Compound; Space group; System; expt.; Theory; Remark; Result
Hg2CdSTe2; P3m1, No. 156; (11-20) slab, 9.1 Å film; -; Stillinger-Weber (force field); -; surface energy 0.50 J/m2
NbTiSi4; Amm2, No. 38; germanium-on-silicon substitution (site 4 of 4), 12.5% Ge; -; PBEsol; -; "lattice constant a 3.596 Å; lattice constant b 3.542 Å; lattice constant c 13.64 Å; mean distance from the doped site to its 8 nearest neighbours 2.608 Å; change in volume per atom 1.504 %"
1T-tantalum(IV) sulfide; -; phosphorus-on-sulfur substitution, 1 in 18; -; r2SCAN+D3(BJ); -; "lattice constant a 3.371 Å; lattice constant c 5.895 Å; mean distance from the doped site to its 3 nearest neighbours 2.443 Å; change in volume per atom -0.058 %"
SnHfS2Se2; -; two-dimensional crystal; -; HSE06; doubtful: the step to a band edge, which was taken from another method's bands, may not hold here; calculated band gap 0.00 eV
Zr3Hf3SiC2N3; Cm, No. 8; (010) slab, 10.0 Å film; -; r2SCAN; doubtful: it includes the strain energy of another functional's geometry; surface energy 3.15 J/m2
TiZrSeS2O3; -; two-dimensional crystal; -; PBEsol; -; "mean distance to the nearest neighbour 1.981 Å; height between the outermost atoms 5.997 Å; lattice constant a 3.293 Å; lattice constant b 4.806 Å; mean distance from S to its nearest neighbour 2.114 Å; mean distance from O to its nearest neighbour 1.882 Å"
HgAl2S4; Fd-3m; Co substituting for Al, 6.25% Co; -; r2SCAN0; -; "calculated widest gap near the Fermi level 3.333 eV; calculated gap between filled and empty levels 3.333 eV"
Si2CGe; I-42d; (110) surface, 7.0 Å film; -; LAK; doubtful: it includes the strain energy of another functional's geometry; surface energy 1.58 J/m2
rhombohedral vanadium trioxide; -; (0001) slab, 7.2 Å film; V2O3 (R-3c): work function 4.9 eV (average for clean surface); PBE; -; work function 3.27 eV
In2S3; R-3c; (10-11) surface, 8.2 Å film; -; r2SCAN; doubtful: it includes the strain energy of another functional's geometry; surface energy 0.18 J/m2
Al4Cu2CoIr; Cmm2, No. 35; neutral aluminum-on-cobalt antisite, 32-atom cell; -; LDA; -; density of states within about 0.4 eV of the Fermi level 0.293 states/eV per atom
AlGaO3; R-3, No. 148; -; AlGaO3 (alloy, R-3c): band gap 6.45 eV (film, XPS energy-loss onset); HSE06@PBE; -; calculated smallest direct gap 5.957 eV
Sr4Zr2SnPbO12; P4/m; -; -; vdW-DF-cx; doubtful; hole mass (harmonic mean over directions) 2.642 m_e
rock salt hafnium mononitride; Fm-3m, No. 225; neutral hafnium-site vacancy, 32-atom cell, Hf-rich; -; PET-OMAD-S (machine-learned potential); -; formation energy 2.24 eV
Mg2SSe; P3m1, No. 156; (11-20) slab, 6.2 Å film; -; PBE; -; surface energy 0.48 J/m2
WTaO4; Cmmm, No. 65; (010) slab, 14.1 Å film; -; LDA; doubtful; density of states within about 0.2 eV of the Fermi level 0.429 states/eV per atom